{"compound": "beta-MoO3", "space_group": "P21/c", "method": "PBEsol", "volume [Å³ per atom]": 13.4, "experimental value": "MoO3 (Pnma): volume 12.69 Å³/atom (diffraction)"}
{"compound": "GaTiSi", "space_group": "Cmcm, #63", "system": "+1.6% uniaxial strain along [010]", "method": "HSE06", "lowest optical phonon at the zone centre (negative if imaginary) [cm⁻¹]": 102.2}
{"compound": "PdYP", "space_group": "P63/mmc, #194", "system": "+1% biaxial strain in the (0001) plane", "method": "r2SCAN", "lattice constant a [Å]": 4.188, "lattice constant c [Å]": 7.492, "density [g/cm³]": 6.605, "mean distance to the nearest neighbour [Å]": 2.631, "shortest distance from Pd to its first shell of neighbours [Å]": 2.418, "longest distance from Pd to its first shell of neighbours [Å]": 2.418}
{"compound": "Li3N", "space_group": "Pm-3m, #221", "system": "+1.5% uniaxial strain along [001]", "method": "r2SCAN0", "computed smallest direct gap [eV]": 3.468}